Ge1 Sb2 Se4 (space group R3m), nanosheet, 1L nanosheet by LDA+SOC -> theoretical band gap 0.00 eV
Lu1 Pd3 (space group Pm-3m), V_Lu⁰, Pd-rich case, periodic cell with 32 atoms by MACE-MPA-0 (machine-learned potential) -> formation energy 1.35 eV
Mo2 W5 (space group C2/m), (110) surface, film 8.6 angstroms in thickness by vdW-DF-C09 -> density of states within about 0.2 eV of the Fermi level 0.842 states/eV per atom
Ga1 Lu1 O3 (space group C2/m), V_O⁰ (site 2 of 3), vs. pure elements, 30 atoms/cell by r²SCAN (remark: doubtful: it includes the strain energy of another functional's geometry) -> formation energy 5.42 eV
B20 iron monosilicide, B_Si, 1 in every 16 substituted by r²SCAN (remark: doubtful: the cells may be in different spin or electronic states, so their differences needn't come from the stated change) -> lattice constant a 4.420 Å, mean distance from the doped site to its 13 nearest neighbours 2.490 Å, change in volume per atom 1.047 %
Al2 As1 In3 Sb4 (space group R3m) by PBE+D3(BJ) (remark: doubtful: it includes the strain energy of another functional's geometry) -> formation energy -0.07 eV per atom
hexagonal close-packed ruthenium by LDA -> volume 13.1 Å³ per atom [experiment: volume 13.55 Å³/atom (diffraction)]
Co1 Ni1 Si4 (space group P4/nmm), (100) surface, film 5.6 angstroms in thickness by GGA-PBE -> theoretical band gap 0.00 eV
La1 O8 Ta2 Y1 (space group C2), Cu_i⁰, simulation box of 24 atoms by GGA-PBEsol -> theoretical widest gap near the Fermi level 1.798 eV, theoretical gap between filled and empty levels 0.018 eV
CdSnP2 (cadmium tin phosphide) (space group P3m1), (11-20) surface, film 8.3 angstroms in thickness by GGA-PBEsol -> theoretical band gap 0.64 eV [experiment: bulk CdSnP2 (I-42d): band gap 1.14 eV]
BaAgO2 (space group Cmcm), (001) surface, 8.7 Å film by rev-vdW-DF2 (remark: doubtful: it includes the strain energy of another functional's geometry) -> surface energy 0.64 J/m²
C1 Nb2 O1 (space group R-3m), V_C⁰, vs. pure elements, 28 atoms/cell by MACE-MPA-0 (machine-learned potential) -> formation energy 1.07 eV
Fe1 Ni2 (space group I4/mmm) by SevenNet-l3i5 (machine-learned potential) -> bulk modulus 222 GPa
Ga1 Se1 Te1 Tl1 (space group R3m), nanosheet, 1L nanosheet by LDA (remark: doubtful: it includes the strain energy of another functional's geometry) -> formation energy -0.14 eV per atom
Cl2 F4 Zr3, nanosheet by PBEsol+SOC -> ionization potential 4.15 eV
Ni2InSb (space group Pmn21) by PET-OMat-S (machine-learned potential) (remark: doubtful: it relaxed to a cell whose proportions differ from the given one's by over 8%) -> formation energy -0.14 eV per atom